Simulation summary

- Cu8Al2Si (C2/m): r2SCAN formation energy from the elements -0.1 eV per atom
- Cu2Pt3O8 (C2/m): r2SCAN+U formation energy from the elements -0.7 eV per atom
- Bi4As3Se (Pm): r2SCAN+rVV10 formation energy from the elements -0.1 eV per atom
- ordered In0.25Ga0.75Sb (I-42m): r2SCAN formation energy from the elements -0.2 eV per atom
- Cs3Ga2(AsO4)3 (Cm): r2SCAN formation energy from the elements -1.8 eV per atom
- Be8BC3 (Pm-3m): r2SCAN formation energy from the elements -0.2 eV per atom
- FeCoNi2 (Pmmn): r2SCAN formation energy from the elements -0.1 eV per atom
- Nb4MoSiP2 (I4/mcm): r2SCAN formation energy from the elements -0.8 eV per atom
- SrTeO3 (C2/c): r2SCANh formation energy from the elements -2.1 eV per atom
- ordered Mg0.5Hg0.5S (P-4m2): r2SCAN formation energy from the elements -0.9 eV per atom
- B1 ZrC: r2SCAN formation energy from the elements -1.0 eV per atom [expt.: formation enthalpy -188 kJ/mol (298 K)]
- vulcanite CuTe: rev-vdW-DF2 formation energy from the elements 0.0 eV per atom [expt.: formation enthalpy -23.19 kJ/mol (powder, 298 K, high-speed emf)]
- InN (F-43m): r2SCAN formation energy from the elements -0.1 eV per atom [expt.: InN (P63mc): formation enthalpy -4.8 kcal/mol (298 K)]
- SrCeHf2O7 (Imma): r2SCAN formation energy from the elements -3.7 eV per atom
- Fe4B6O13 (I-42m): HSE06 formation energy from the elements -2.2 eV per atom
- MgHf3B8 (P6/mmm): r2SCAN formation energy from the elements -0.8 eV per atom
- Sr2Te7O16 (P1): r2SCAN formation energy from the elements -1.4 eV per atom
- CaLaO2 (Fd-3m): r2SCAN formation energy from the elements -3.1 eV per atom
- RbSrBiO3 (P2_13): r2SCAN formation energy from the elements -1.9 eV per atom
- Ni15Ge2O19 (P-31m): r2SCAN+U formation energy from the elements -1.3 eV per atom
- BaSrZr2SeS5 (P2_1/m): r2SCANh formation energy from the elements -2.1 eV per atom
- TiWO5 (P4/n): r2SCAN+U formation energy from the elements -2.6 eV per atom
- Ta3Bi13H4 (Pmma): r2SCAN formation energy from the elements 0.0 eV per atom
- PbAs2Te4 (P2_1/m): r2SCAN+rVV10 formation energy from the elements -0.1 eV per atom